First-principles data

Ni3Sn in P63/mmc, -2% uniaxial strain along [0001]; PBEsol; volume per atom: 12.3 Å³ per atom [experimental value: unstrained Ni3Sn (P63/mmc): volume = 12.89 Å³/atom (diffraction)]
Na2TeF6 in P-31c, trigonal; PBEsol; volume per atom: 15.3 Å³ per atom
AuSr2Sb in Fm-3m, cubic; r2SCANh; volume per atom: 30.7 Å³ per atom
SnTeS4 in P2/m, monoclinic; rev-vdW-DF2; volume per atom: 23.7 Å³ per atom